Computed values

Calculations on Pd4GeTi (space group P-6m2) with AM05 yield a V/N of 14.7 Å3/atom.

Calculations on CdAl₂S₄ (space group #82) with PET-MAD-S 1.6 (machine-learned potential) yield a V/N of 22.7 Å3/atom. In the lab, it shows a volume of 22.82 Å³/atom (diffraction).

Calculations on La₂GaAlO₆ (space group #123) (under 2.5 GPa pressure) with DFT-PBEsol yield a V/N of 11.0 Å3/atom.

Calculations on SrHfO₃ (space group #63) with PET-OMat-S (machine-learned potential) yield a V/N of 13.9 Å3/atom.

Calculations on NiSi₂ (space group #225) with RPBE yield a V/N of 13.8 Å3/atom. Experimentally, it has a volume of 13.17 Å³/atom (diffraction).

Calculations on GeSi₃C (space group #8) (+3% biaxial strain parallel to (001)) with DFT-PBEsol yield a V/N of 16.8 Å3/atom.

With DFT-PBE, we obtain for ZrGe₃O₈ (space group #13) (P2/c ordered phase, 50% dissimilar pairs) a V/N of 12.1 Å3/atom.

With DFT-PBE, we obtain for GaAl₂AsSb₂ (space group #156) (-1% biaxial strain parallel to (11-20)) a V/N of 27.5 Å3/atom.

Calculations on Sn₄Se₅S₃ (space group #8) (-2% biaxial strain parallel to (010)) with PET-MAD-S 1.6 (machine-learned potential) yield a V/N of 25.0 Å3/atom.

Calculations on ZrNb2Co2Pd7 (space group Pmmn) with DFT-PBE yield a V/N of 15.2 Å3/atom.

Calculations on In₆Se₇ (space group #11) (under uniaxial strain of -2% in the [100] direction) with PET-OMAD-S (machine-learned potential) yield a V/N of 25.1 Å3/atom. As measured, unstrained In6Se7 (P21) has a volume of 25.55 Å³/atom (diffraction).

With DFT-PBE, we obtain for PdNi₂ZnSb₄ (space group #10) (-1.5% biaxial strain parallel to (100)) a V/N of 19.5 Å3/atom.